{"compound": "Mn3CrTe8", "space_group": "R-3m, no. 166", "method": "HSE06", "calculated energy band gap [eV]": 0.00}
{"compound": "Tl3Mg2SnCl9", "space_group": "P-3m1, no. 164", "method": "HSE06", "calculated energy band gap [eV]": 3.89}
{"compound": "Ba2LaAg3O6", "space_group": "P4/mmm, no. 123", "method": "HSE06", "calculated energy band gap [eV]": 0.00}
{"compound": "CsCl-type HfCo", "method": "r²SCAN", "calculated energy band gap [eV]": 0.00}
{"compound": "BaSe2", "space_group": "Cm, no. 8", "method": "HSE06", "calculated energy band gap [eV]": 1.98}
{"compound": "SrMgZn2", "space_group": "P63/mmc, no. 194", "method": "r²SCAN", "calculated energy band gap [eV]": 0.00}
{"compound": "ScNbO4", "space_group": "I41/a, no. 88", "expt.": "ScNbO4 (monoclinic wolframite-type, P2/c): band gap = 4.8 eV (powder, UV-vis diffuse reflectance)", "method": "HSE06", "calculated energy band gap [eV]": 4.95}
{"compound": "Cs2BaZn3F12", "space_group": "R-3m", "method": "HSE06", "calculated energy band gap [eV]": 0.00}
{"compound": "Ag2MgF4", "space_group": "Cmmm", "method": "GW (G₀W₀@r2SCAN)", "calculated energy band gap [eV]": 4.12}
{"compound": "TiCoPt2", "space_group": "P4/mmm, no. 123", "method": "r²SCAN", "calculated energy band gap [eV]": 0.00}
{"compound": "Rb3CoO4", "space_group": "Imm2, no. 44", "method": "HSE06", "calculated energy band gap [eV]": 3.02}
{"compound": "Zr2TiNi2Pd2As4", "space_group": "Pm, no. 6", "method": "r²SCAN", "calculated energy band gap [eV]": 0.00}
{"compound": "C8H12Cl2CuN6", "space_group": "P21/c", "method": "HSE06", "calculated energy band gap [eV]": 3.58}
{"compound": "Y2CSe", "space_group": "R3m, no. 160", "method": "HSE06", "calculated energy band gap [eV]": 0.96}
{"compound": "KYP2O7", "space_group": "P21/c, no. 14", "method": "HSE06", "calculated energy band gap [eV]": 6.91}
{"compound": "KPb2BiCl8", "space_group": "P2/m, no. 10", "method": "HSE06", "calculated energy band gap [eV]": 3.69}
{"compound": "NiRh2F12", "space_group": "P-1, no. 2", "method": "HSE06", "calculated energy band gap [eV]": 1.98}
{"compound": "hexagonal Co2Ge", "expt.": "band gap = 0 eV (hexagonal, metallic, no gap)", "method": "HSE06", "calculated energy band gap [eV]": 0.00}
{"compound": "Y3NiGe3", "space_group": "C2/m, no. 12", "method": "r²SCAN", "calculated energy band gap [eV]": 0.00}
{"compound": "Ba2Sr3As3", "space_group": "P63/mcm, no. 193", "method": "HSE06", "calculated energy band gap [eV]": 0.00}
{"compound": "Sr2Ir3AuGe4", "space_group": "P-4m2, no. 115", "method": "r²SCAN", "calculated energy band gap [eV]": 0.00}
{"compound": "Tl2URu3O12", "space_group": "P1, no. 1", "method": "HSE06", "calculated energy band gap [eV]": 0.00}
{"compound": "SrSn4Se8", "space_group": "R-3m", "method": "HSE06", "calculated energy band gap [eV]": 0.00}
{"compound": "Mg3Rh5Si6", "space_group": "Pmmn", "method": "r²SCAN", "calculated energy band gap [eV]": 0.00}
{"compound": "AgSeS2O8", "space_group": "C2/m, no. 12", "method": "HSE06", "calculated energy band gap [eV]": 1.68}
{"compound": "KScTe2O8", "space_group": "C2/c, no. 15", "method": "r²SCAN", "calculated energy band gap [eV]": 2.72}
{"compound": "La3Mg3Pd2Pt", "space_group": "P-62m, no. 189", "method": "r²SCAN", "calculated energy band gap [eV]": 0.00}
{"compound": "HfNF", "space_group": "P21/c", "method": "HSE06", "calculated energy band gap [eV]": 3.67}
{"compound": "Co(NH3)6(SeCN)Cl2", "space_group": "C2/m, no. 12", "method": "HSE06", "calculated energy band gap [eV]": 4.20}
{"compound": "Li2SrCeF8", "space_group": "I-4, no. 82", "method": "HSE06", "calculated energy band gap [eV]": 4.80}
{"compound": "barite-type EuSO4", "method": "HSE06", "calculated energy band gap [eV]": 4.19}
{"compound": "Ba3AsCl3", "space_group": "Pm-3m, no. 221", "method": "HSE06", "calculated energy band gap [eV]": 1.61}